Computed values

Sc3Ru2Cu [P4/mmm], (110) surface, 9.1 Å film | PET-OMat-S (machine-learned potential) | E_surf 1.6 J/m2
In2PSb [C2], (100) surface, 17.5 Å film | r2SCAN | E_surf 0.6 J/m2
HgGeSe(010) [P2₁/m], slab thickness = 5.9 Å | PBEsol | E_surf 0.4 J/m2
Sr₂AuN(11-20) [R-3m], slab thickness = 7.6 Å | HISS | ionization potential 3.1 eV
Pd8AuZn2 [C2/m], (001) surface, 5.9 Å film | HSE12 | mean density of states in a window of roughly ±0.2 eV centred on E_F 0.354 states/eV per atom
Pt₂CuAl(100) [I4/mmm], slab thickness = 6.0 Å | optB88-vdW (remark: doubtful: it includes the strain energy of another functional's geometry) | E_surf 1.9 J/m2
CoCu₃In₆(11-20) [P3m1], slab thickness = 4.5 Å | r2SCAN (remark: doubtful) | mean density of states in a window of roughly ±0.2 eV centred on E_F 0.540 states/eV per atom
anti-NiAs-type RhB(10-10), slab thickness = 5.8 Å | r2SCAN | average nearest-neighbor distance 2.048 Å | z_max − z_min of the slab's atomic positions 4.704 Å | closest atom–atom distance 1.925 Å
Ge4SSe3 [Pc], neutral Ge vacancy (site 4 of 4), 32-atom cell, from the pure elements | vdW-DF-C09 (remark: doubtful: it includes the strain energy of another functional's geometry) | defect formation energy 1.6 eV
inverse Heusler Fe₂CoGe, Ni at the Co position (Ni_Co), substituted fraction x = 1/8 | PBEsol | energy of substitution 0.1 eV
ScNb₂B₆(10-10) [P6/mmm], slab thickness = 13.9 Å | r2SCAN | mean density of states in a window of roughly ±0.2 eV centred on E_F 0.200 states/eV per atom
Sc₂GeSe₄ [I4₁/amd], Bi at the Ge position (Bi_Ge), substituted fraction x = 1/4 | r2SCAN | energy of substitution 0.6 eV
Ti5Co4Al [P4/mmm] | MACE-MPA-0 (machine-learned potential) | formation energy per atom -0.4 eV per atom
MgLa₃AlS₇ [P6₃], Se at the S position (Se_S) (site 3 of 3), substituted fraction x = 1/14 | HSE06 | calculated largest eigenvalue gap in the neighborhood of the Fermi level 3.398 eV | calculated gap between the highest occupied and lowest unoccupied levels 3.398 eV
beta-BeO, Si at the Be position (Si_Be), substituted fraction x = 1/16 | DSH | calculated largest eigenvalue gap in the neighborhood of the Fermi level 6.044 eV | calculated gap between the highest occupied and lowest unoccupied levels 6.044 eV [observed: undoped BeO (wurtzite, P63mc): band gap = 10.6 eV]
Cr₃NbTi₂N₆ [P3m1], neutral N vacancy defect (Vac_N) (site 6 of 6), 48-atom host supercell | r2SCAN | mean outward displacement of first-shell atoms from the defect site 0.022 Å | maximum host-atom displacement 0.057 Å
InSe [Cmcm] | rev-vdW-DF2 (remark: doubtful: the gap is so narrow that the bands may be inverted) | effective mass of electrons 0.05 m_e [observed: InSe (phase not stated): electron mass = 0.143 m_e]
Ni3ZnC [Pm-3m], B substituting for C, 1 in 8 | HSE06 | mean density of states in a window of roughly ±0.4 eV centred on E_F 0.515 states/eV per atom
Zr₄N₅(001) [C2/m], slab thickness = 13.6 Å | r²SCAN+rVV10 | E_surf 1.6 J/m2
Nb₂WMoSe₈ [P-6m2], neutral F in an interstitial position (Fᵢ), vs. pure elements, 36 atoms/cell | rev-vdW-DF2 (remark: doubtful: it includes the strain energy of another functional's geometry) | defect formation energy -0.9 eV
Hf₂V₂C₃ [C2/m], Y at the Hf position (Y_Hf), substituted fraction x = 1/10 | HSE06 | energy of substitution 1.4 eV
SnGe₅(001) [P2₁/m], 10.1-Å-thick slab passivated with hydrogen | PBEsol | mean density of states in a window of roughly ±0.2 eV centred on E_F 0.023 states/eV per atom | excess energy per unit surface area vs. the bulk and free H₂ molecules 0.297 J/m2
Au₂Cu₃, thin film exposing the (001) face, around 15 angstroms thick, outermost gold swapped out for palladium | LDA | mean density of states in a window of roughly ±0.2 eV centred on E_F 0.353 states/eV per atom
Sr3YRhO6 [R-3c], Mn substituting for Rh, 1 in 4 | PBEsol | net spin magnetic moment per cell 4 Bohr magnetons | maximum local spin moment 3.243 Bohr magnetons